Computed values

| Compound | Space group | Theory | Slope of ω(P) for the highest-energy phonon [cm-1/GPa] | Grüneisen parameter of the highest-frequency mode | Minimum mode Grüneisen parameter γ_min (ω ≥ 50 cm-1) | Bulk modulus B [GPa] | expt. |
|---|---|---|---|---|---|---|---|
| LaPt2B | P6222 | DFT-r2SCAN | 6.1 | 1.35 | 0.3 | 135 | - |
| HP-bismuth oxide | - | DFT-r2SCAN | -0.1 | -0.01 | -0.44 | 42 | bulk modulus = 32.8 GPa (equation of state from high-pressure diffraction) |
| Ba(N3)2 (barium azide) | No. 11 | DFT-r2SCAN | 6.2 | 0.11 | -0.5 | 39 | bulk modulus = 42 GPa |
| LaAuSn | No. 186 | DFT-r2SCAN | 2.9 | 1.20 | 1.2 | 66 | - |